Computed values

1. Cs₄MnAs₂Cl₁₂ [R3̄m]: PET-OMat-S+D3(BJ) (machine-learned potential) compression modulus 17 GPa
2. CaCdMo₂O₈ (calcium cadmium molybdenum oxide) [I4̄], (100) biaxial strain, ε = +0.5%: DFT (PBEsol) cell length c 11.24 Å, mass density 5.221 g cm⁻³, mean nearest-neighbour (NN) spacing 1.878 Å, minimum first-shell coordination distance d_min of Cd 2.397 Å, longest center-to-vertex distance in the Cd coordination polyhedron 2.427 Å, out-of-plane strain normal to (100) -0.477 %
3. Ti₃PtSi₄ (titanium platinum silicide) [Pm], (010) biaxial strain, ε = +0.75%: DFT (PBE) length of lattice vector a 4.993 Å, lattice parameter b 3.708 Å, cell length c 6.506 Å, mass density 6.219 g cm⁻³, mean nearest-neighbour (NN) spacing 2.485 Å, minimum first-shell coordination distance d_min of Pt 2.460 Å
4. germanium (Ge) [P4₃2₁2]: hybrid DFT (HSE06) calculated E_g (direct) 1.006 eV
5. Mg4ZrSnO8 [P2/m]: hybrid DFT (HSE06) calculated E_g (direct) 5.239 eV
6. WTi2SiO8 [Pm]: DFT (r2SCAN) mass density 6.045 g cm⁻³, mean nearest-neighbour (NN) spacing 1.860 Å, length of lattice vector a 4.588 Å, lattice parameter b 2.830 Å, cell length c 9.216 Å, angle between the a and c axes of the conventional cell 90.53 deg
7. hafnium monosilicide (HfSi) [Cmmm]: DFT (r2SCAN) mass density 9.817 g cm⁻³, mean nearest-neighbour (NN) spacing 2.702 Å, length of lattice vector a 3.868 Å, lattice parameter b 4.788 Å, cell length c 3.774 Å, mean distance d_avg of the 12 nearest atoms from the Hf site 2.943 Å [measured: HfSi (FeB type, Pnma): density 10.27 g/cm³]
8. HfAlC2 [P4/mmm]: DFT (PBE) DOS within ~0.2 eV of E_F 0.602 states/eV per atom, average Fermi velocity 4.339 10⁵ m/s
9. LiCuZrS₃ (lithium copper zirconium sulfide) [Cmcm], (001) biaxial strain, ε = +2.25%: DFT (PBE) length of lattice vector a 3.737 Å, lattice parameter b 12.63 Å, cell length c 9.716 Å, mass density 3.737 g cm⁻³, mean nearest-neighbour (NN) spacing 2.434 Å, minimum first-shell coordination distance d_min of S 2.278 Å
10. trigonal GST-147, (0001) biaxial strain, ε = -2.4%: rVV10 (remark: without LO-TO splitting) ω_max(Γ) 167 cm^-1
11. ordered In₀.₅Ga₀.₅Sb [P3m1]: PET-OMat-S (machine-learned potential) Hill shear modulus 20.84 GPa, Hill Young's modulus E_H 53.04 GPa, elastic stiffness c11 68.15 GPa, elastic stiffness c12 27.96 GPa, elastic stiffness c13 18.82 GPa, elastic stiffness c33 82.81 GPa
12. ZnSnO₂ (zinc tin oxide) [P4mm], P = 2 GPa: DFT (LDA) volume 14.8 Å3/atom
13. 3C-silicon carbide: r2SCAN+rVV10 calculated E_gap 1.71 eV [measured: band gap 2.36 eV (3C, approximate)]
14. SrCaTi₂O₆ (strontium calcium titanium oxide) [I4̄2m], (001) biaxial strain, ε = -1.5%: PET-OMat-S (machine-learned potential) volume 11.6 Å3/atom
15. cubic strontium titanate [Pm3̄m]: DFT (PBE) (remark: without LO-TO splitting) ω_max(Γ) 504 cm^-1 [measured: highest zone-centre phonon 546.1 cm⁻¹ (cubic perovskite, single crystal, 300 K, FTIR reflectivity)]
16. ZnSnPSb [I212121]: SevenNet-l3i5 (machine-learned potential) ΔH_f -0.13 eV/atom